DFT results

compound & symmetry & method & remark & result & measured \\
\hline
cobalt(II) antimonate (CoSb2O6) & No. 136 & rVV10 & - & average volume per atom 11.9 Å³/atom & volume = 11.14 Å³/atom (diffraction) \\
cubic scandium sesquioxide & - & SCAN & - & isotropic shear modulus 87.0 GPa; tensile modulus (isotropic) 226 GPa; isotropic Poisson ratio ν 0.296; stiffness matrix element C11 291 GPa; stiffness matrix element C12 131 GPa; stiffness matrix element C13 131 GPa & shear modulus = 90.52 GPa (sonic resonance), Young's modulus = 241.24 GPa (ceramic, transparent, low porosity), Poisson's ratio = 0.288 (polycrystal, 99.8% dense, ultrasonic pulse-echo) \\
zircon-type dysprosium orthovanadate & - & r2SCAN meta-GGA & - & average volume per atom 13.2 Å³/atom & volume = 13.42 Å³/atom (diffraction) \\
disodium trititanate (Na2Ti3O7) & No. 11 & PBE0 & the highest polar mode's & ν_TO(Γ) 936 cm-1 & - \\
rocksalt indium(II) telluride & - & revTPSS & - & average volume per atom 29.5 Å³/atom & volume = 29.22 Å³/atom (diffraction) \\
1T-platinum disulphide & - & B3LYP & it relaxed far from the starting structure & calculated smallest direct gap 3.06 eV & - \\
berthierite (FeSb2S4) & Pnma & B3LYP & - & μ_spin(Fe) 3.53 μ_B & - \\
413 MAX phase AlN3Ti4 & - & OFR2 & - & unit-cell parameter a 2.969 Å; length of lattice vector c 23.327 Å & a = 2.991, c = 23.4 Å (hexagonal) \\